[revPBE] fluorite-type LaH2 (Fm-3m): net magnetic moment = 0.0 μB/atom
[PBE] Cd12Ge17B8O58 (P-4): lattice constant a = 15.157 Å, lattice constant c = 4.774 Å; vs observed: a = 14.928, c = 4.697 Å (293 K, diffraction)
[CAM-B3LYP] orthorhombic ZnGeN2, at the r2SCAN geometry: theoretical least direct gap = 6.30 eV; vs observed: band gap = 3.42 eV (powder)
[optB86b-vdW] Be4B (P4/nmm): bulk modulus = 138 GPa; vs observed: bulk modulus = 123 GPa (298 K, adiabatic)